{"compound": "BaPbHfNbO6", "space_group": "No. 131", "method": "DFT-r2SCAN", "E_form [eV per atom]": -3.0}
{"compound": "InB3P3As", "space_group": "Cm", "system": "-1% biaxial strain in the (001) plane", "method": "DFT-PBEsol", "D(E) averaged from about 0.2 eV below to about 0.2 eV above E_F [states/eV per atom]": 0.085, "energy relative to the unstrained structure [meV per atom]": 2.053, "direction-averaged in-plane stress σ_ip (positive for tension) [GPa]": -2.030}
{"compound": "K2PdO2", "space_group": "No. 36", "method": "DFT-HSE06", "remark": "doubtful", "reflectance (589 nm) [%]": 11.06, "optical constant k at λ = 589 nm": 0.000}
{"compound": "PdS2Br6", "space_group": "No. 2", "method": "B1WC", "theoretical E_gap [eV]": 2.2}
{"compound": "CoPd", "space_group": "No. 221", "method": "DFT-PBEsol", "magnetization M [Bohr magnetons per atom]": 1.1, "experimental value": "CoPd (phase not stated): saturation moment per atom 1.16 μB"}
{"compound": "AgAlO2", "space_group": "Pna21", "method": "DD-PBE0", "theoretical E_gap [eV]": 2.9, "experimental value": "band gap 2.83 eV"}
{"compound": "Ge5S2Se8", "space_group": "C2/m", "system": "on the lattice of Sn5S2Se8", "method": "r2SCAN+rVV10", "nearest-neighbor distance averaged over all atoms [angstrom]": 2.561, "mean Ge-site bond distance (CN = 6) [angstrom]": 2.612}
{"compound": "C8H6N2O2Se4", "space_group": "P-1", "method": "rVV10", "E_form [eV per atom]": -0.1}
{"compound": "CoPd4Ga5", "space_group": "P4/mmm", "method": "MACE-MPA-0 (machine-learned potential)", "lowest optical phonon frequency at Γ (imaginary shown as negative) [1/cm]": 36.05}
{"compound": "CdIrNiGa", "space_group": "F-43m", "method": "DFT (LDA)", "remark": "without LO-TO splitting", "top zone-centre optical mode [1/cm]": 211}
{"compound": "EuCd2", "space_group": "No. 74", "method": "DFT-PBEsol", "D(E) averaged from about 0.4 eV below to about 0.4 eV above E_F [states/eV per atom]": 2.084, "DOS spin polarization near E_F [%]": 73.46, "shear modulus (VRH average) [GPa]": 22.35, "E_Hill [GPa]": 56.49, "highest spin magnetic moment among all atomic sites [Bohr magnetons]": 6.877, "Poisson's ratio (Voigt–Reuss–Hill average)": 0.264}
{"compound": "NbNi2", "space_group": "Fd-3m", "system": "-0.8% biaxial strain in the (001) plane", "method": "DFT-r2SCAN", "crystallographic density D_x [g/cc]": 9.229, "nearest-neighbor distance averaged over all atoms [angstrom]": 2.498, "minimum first-shell distance around Ni [angstrom]": 2.361, "longest center-to-vertex distance in the Ni coordination polyhedron [angstrom]": 2.381, "lattice strain Δd/d_0 of the (001) planes [%]": 0.892}
{"compound": "YRu2GaC", "space_group": "No. 63", "method": "PET-OMat-S (machine-learned potential)", "cell volume per atom [Å³/atom]": 16}
{"compound": "Lu", "space_group": "P63/mmc", "method": "SevenNet-l3i5 (machine-learned potential)", "remark": "without LO-TO splitting", "top zone-centre optical mode [1/cm]": 94}
{"compound": "AgZn2GaS2Se2", "space_group": "No. 8", "method": "DFT-r2SCAN", "harmonic mean of the directional hole effective masses [mₑ]": 0.471}
{"compound": "Sn2Si11C", "space_group": "No. 44", "method": "DFT (LDA)", "D(E) averaged from about 0.4 eV below to about 0.4 eV above E_F [states/eV per atom]": 0.139}
{"compound": "Cr4BC", "space_group": "No. 97", "system": "+1.6% biaxial strain in the (001) plane", "method": "DFT-HSE06", "theoretical E_gap [eV]": 0.0}
{"compound": "TaNb3As2Sb2", "space_group": "No. 8", "method": "DFT-PBEsol", "E_form [eV per atom]": -0.4}
{"compound": "K6OSe2", "space_group": "No. 164", "system": "+1.5% shear strain between [1-100] and [0001]", "method": "DFT-HSE06", "absorption edge at α = 10 μm⁻¹ [eV]": 3.860, "reflectance (589 nm) [%]": 10.16, "index of refraction at 589 nm": 1.936, "optical constant k at λ = 589 nm": 0.000, "index of refraction at 193 nm": 1.990, "optical constant k at λ = 193 nm": 1.518}
{"compound": "Zr4InGaC2", "space_group": "No. 166", "method": "PET-MAD-S 1.6 (machine-learned potential)", "cell volume per atom [Å³/atom]": 18}
{"compound": "MgP4O8", "space_group": "No. 2", "method": "DFT-r2SCAN", "E_form [eV per atom]": -1.6}
{"compound": "Cu2CoS3", "space_group": "Pmmn", "system": "+1% uniaxial strain along [001]", "method": "DFT-r2SCAN", "longest center-to-vertex distance in the Cu coordination polyhedron [angstrom]": 2.298}
{"compound": "Si2H4O2SSe", "space_group": "No. 7", "system": "at 2 GPa", "method": "HSE06+D3", "remark": "doubtful: the k-points may have missed a band edge, or a crossing of bands", "CBM effective mass [mₑ]": 0.99}
{"compound": "SnGeSSe3", "space_group": "No. 11", "system": "+3% biaxial strain in the (100) plane", "method": "HSE06+D3", "theoretical E_gap [eV]": 1.0}
{"compound": "C12H12N2Te2", "space_group": "No. 2", "system": "+3% uniaxial strain along [001], other dimensions held", "method": "HSE06+D3(BJ)", "CBM effective mass [mₑ]": 1.11}
{"compound": "La2Ni4ZnGa3", "space_group": "P-4m2", "method": "DFT (LDA)", "D(E) averaged from about 0.2 eV below to about 0.2 eV above E_F [states/eV per atom]": 0.777}
{"compound": "TiW3C2N2", "space_group": "No. 156", "method": "DFT-r2SCAN", "magnetization M [Bohr magnetons per atom]": 0.1}
{"compound": "Cs3KRb2O6", "space_group": "No. 44", "system": "+2.4% biaxial strain in the (001) plane, other dimensions held", "method": "DFT-r2SCAN", "theoretical E_g^dir [eV]": 2.165}
{"compound": "K2MnGeF6", "space_group": "R-3", "system": "+2% biaxial strain in the (0001) plane, other dimensions held", "method": "PBEsol+DMFT", "largest persistent d-electron local moment in the paramagnet [Bohr magnetons]": 4.913, "largest unscreened (instantaneous) d-shell local moment [Bohr magnetons]": 4.922}
{"compound": "Ru3Ir2Co2", "space_group": "No. 166", "method": "MACE-MPA-0 (machine-learned potential)", "cell volume per atom [Å³/atom]": 13}
{"compound": "CdBe2HgSe4", "space_group": "No. 121", "method": "DFT (LDA)", "remark": "doubtful: it includes the strain energy of another functional's geometry", "E_form [eV per atom]": -0.5}
{"compound": "Cs2SnCl5Br", "space_group": "No. 107", "method": "DFT-PBEsol", "E_form [eV per atom]": -1.6}